DFT results

When Bi1 Cl1 Te1 (P6$_{3}$mc) is calculated with r2SCAN+D4, the cell volume per atom is 33.5 A^3/atom.

We ran DFT (r2SCAN) on Co4 Gd1 Mg1 (F-43m) and found that its cell volume per atom is 14.5 A^3/atom.

When P4 Ru1 Si4 (P1) is calculated with DFT (r2SCAN), the cell volume per atom is 16.8 A^3/atom.

When Al2 La1 Th1 (Pmmn) is calculated with DFT (PBEsol), the cell volume per atom is 26.9 A^3/atom.

We ran DFT (r2SCAN) on Be1 Ge1 Os2 V4 (Pm) and found that its cell volume per atom is 12.8 A^3/atom.

When H11 Na2 Ta4 W5 (I4mm) is calculated with DFT (r2SCAN), the cell volume per atom is 10.5 A^3/atom.

When Cr1 Li1 Se2 (P6$_{3}$mc) is calculated with DFT (r2SCAN), the cell volume per atom is 18.5 A^3/atom.

When Cl4 Cs1 Ga1 (Pnma) is measured, the volume is 32.73 Å³/atom (diffraction). We ran optB86b-vdW on Cl4 Cs1 Ga1 (Pmn2$_{1}$) and found that its cell volume per atom is 33.3 A^3/atom.

In experiments on Cs2LiScCl6 (R-3m), the volume is 27.66 Å³/atom (diffraction). We ran r2SCAN+rVV10 on Cs2LiScCl6 (P-3m1) and found that its cell volume per atom is 27.4 A^3/atom.

When Ag1 Cr1 F5 (C2/c) is calculated with r2SCAN+U, the cell volume per atom is 13.2 A^3/atom.

We ran DFT (PBE) on Cs2NaSb (Cmcm) and found that its cell volume per atom is 49.5 A^3/atom.

We ran DFT (r2SCAN) on Cr1 Cu1 F6 Rb1 (C2) and found that its cell volume per atom is 14.9 A^3/atom.

When Al2 Eu3 F12 (P-3) is calculated with DFT (PBE), the cell volume per atom is 15.2 A^3/atom.

We ran DFT (r2SCAN) on spinel MnTi$_{2}$O$_{4}$ and found that its cell volume per atom is 11.2 A^3/atom.

We ran r2SCAN+U on F6 K1 Mn1 Mo1 (Pmmm) and found that its cell volume per atom is 16.1 A^3/atom.

Experiment gives As4 Rh6 Sr1 (P-6m2) a volume of 15.66 Å³/atom (diffraction). When As4 Rh6 Sr1 (I4mm) is calculated with DFT (r2SCAN), the cell volume per atom is 17.2 A^3/atom.

When Be1 Na4 Pt2 (I4/mmm) is calculated with r2SCAN+rVV10, the cell volume per atom is 22.1 A^3/atom.

We ran DFT (r2SCAN) on V3O5(OH) (Cm) and found that its cell volume per atom is 9.6 A^3/atom.

When YRhPb (P-62m) is calculated with DFT (r2SCAN), the cell volume per atom is 21.8 A^3/atom.

We ran DFT (PBE) on Al2 Co2 Fe1 Ti1 (P-3m1) and found that its cell volume per atom is 12.0 A^3/atom.

When Co5 Na3 O10 (Cm) is calculated with r2SCAN+U, the cell volume per atom is 10.5 A^3/atom.

When Pt2 Si2 U1 (P4/nmm) is measured, the volume is 17.07 Å³/atom (diffraction). We ran DFT (PBEsol) on Pt2 Si2 U1 (P4/nmm) and found that its cell volume per atom is 16.9 A^3/atom.

We ran DFT (PBE) on Cr1 Ga1 S2 (R-3m) and found that its cell volume per atom is 18.4 A^3/atom.

We ran r2SCAN+U on KBaCrF6 (P3m1) and found that its cell volume per atom is 14.1 A^3/atom.